HSE06 with spin-orbit coupling run on BeTe [P42/mnm] finished: minimum direct gap minus fundamental gap from HSE06 with spin-orbit coupling = 0.28 eV, HSE06 band gap reduction due to spin-orbit coupling = 0.31 eV
r2SCAN+rVV10 run on Sc5Te6 [C2/m] finished: net magnetization = 0.00 μ_B/atom
HSE06 run on ZnInAsSe3 [Pmn21] finished: computed bandgap energy = 0.75 eV
r2SCAN run on Li2AgSc3S6(0001) slab [P31m] finished: surface energy γ = 0.46 J/m²
r2SCAN run on Zr4MoGe3(112) slab [I4/mcm] finished: vacuum work function = 3.78 eV
r2SCAN run on Ag2InBSe4 [I-4] finished: computed Eg^dir = 1.09 eV
r2SCAN run on Ta11TcGe24 [C2] finished: formation energy from the elements = -0.09 eV per atom
HSE06 run on LaBi2O4Cl [P4/mmm] finished: computed Eg^dir = 2.76 eV; vs measured: LaBi2O4Cl (P21/c): band gap = 2.79 eV (powder, optical absorption edge)
r2SCAN run on ordered Rb0.5Li0.5NdMo2O8 [C2/c] finished: formation energy from the elements = -2.61 eV per atom
r2SCAN+rVV10 run on BiGaS3 [P-3m1] finished: volumetric mass density = 5.13 g/cc, formation energy ΔEcp relative to the most competing phases = 101 meV/atom, atomisation energy per atom = 3.50 eV per atom
r2SCAN+rVV10 run on ScSiTeSe2 [P-1] finished: formation energy from the elements = -1.07 eV per atom
r2SCAN run on Mo5Os4Ir15 [P-3m1] finished: formation energy from the elements = -0.29 eV per atom
HSE06 run on ScAl3O6 [R3] finished: computed Eg^dir = 7.28 eV, volumetric mass density = 4.01 g/cc, formation energy ΔEcp relative to the most competing phases = 56 meV/atom
HSE06+D3 run on KW2O4F5 [I-42m] finished: computed bandgap energy = 5.18 eV
r2SCAN+D4 run on Bi2OSe2 [P4/nmm] finished: compression modulus = 63 GPa
HSE06 run on RhAsSe [R3] finished: computed bandgap energy = 1.09 eV
r2SCAN run on Lu8Nb8O31 [P1] finished: atomic volume = 12.1 Å³ per atom
r2SCAN run on ZnBeTe2 [R3m] finished: compression modulus = 54 GPa
r2SCAN+U run on antiferrodistortive SrTiO3 finished: net magnetization = 0.00 μ_B/atom
HSE06 run on La5Al3Ti3O18 [P-1] finished: net magnetization = 0.00 μ_B/atom
r2SCAN run on Ga2ZrSe2S2(0001) slab [P3m1] finished: surface energy γ = 0.03 J/m²
r2SCAN+U run on Ca7Mn8SbTe8O48 [P1] finished: shear modulus = 60 GPa, modulus of elasticity = 153 GPa
r2SCAN+U+rVV10 run on KCu3O4 [P4/mmm] finished: energy advantage of parallel spin alignment over the best alternative arrangement = -192.5 meV per magnetic atom
HSE06 run on BaCr4S7 [P21/c] finished: computed Eg^dir = 1.56 eV, computed electronic band gap Eg with SOC included = 1.55 eV